Computed values

## orthorhombic BaGa₂Se₄ (space group Cccm)
r2SCAN+rVV10 results
shear modulus: 18 GPa
Young's modulus: 46 GPa

## CaFeO2 (space group P-421m)
a test of r2SCAN+U's magnetic order (no splitting calculated) results
mean altermagnetic splitting in HSE06: 0.000 eV

## tetragonal CaWO₄ (space group I4₁/a)
r2SCAN results
volume: 13.0 Å³/atom
experiment: volume = 13.03 Å³/atom (diffraction)

## wurtzite MgTe
PBE results
volume: 34.5 Å³/atom
experiment: volume = 33.00 Å³/atom (diffraction)

## KLiSO4 (space group P63)
r2SCAN results
density: 2.40 g/cm³
energy above competing phases: -7 meV/atom
cohesive energy: 4.42 eV/atom
experiment: density = 2.393 g/cm³

## Th3Si4I2 (space group P-3m1)
r2SCAN+rVV10 results
density: 7.45 g/cm³
energy above competing phases: 33 meV/atom
cohesive energy: 5.51 eV/atom
states at Fermi level: 0.47 per eV per atom

## tetragonal LiO₃ (space group P4₂nm)
r2SCAN results
volume: 11.2 Å³/atom
experiment: LiO3 (Imm2): volume = 9.78 Å³/atom (diffraction)

## CsCoO2 (space group Cc)
r2SCAN+U results
volume: 18.0 Å³/atom

## triclinic Cs₂Pb₃F₁₄ (space group P1̄)
the learned potential PET-MAD, at its own relaxed structure and not DFT's results
volume in a learned potential, at its own relaxed structure: 19.12 Å³ per atom
formation energy in a learned potential, at its own relaxed structures: -2.352 eV per atom
energy above rivals in a learned potential, at its own relaxed structures: -5 meV per atom

## tetragonal NaVAs (space group P4/nmm)
r2SCAN+rVV10 results
formation energy: -0.57 eV/atom

## rhombohedral NiPtCl₆ (space group R3̄)
r2SCAN+U results
volume: 20.8 Å³/atom

## cubic Ru₂TiSi (space group Fm3̄m)
r2SCAN+rVV10 results
density: 8.78 g/cm³
energy above competing phases: -141 meV/atom
cohesive energy: 6.76 eV/atom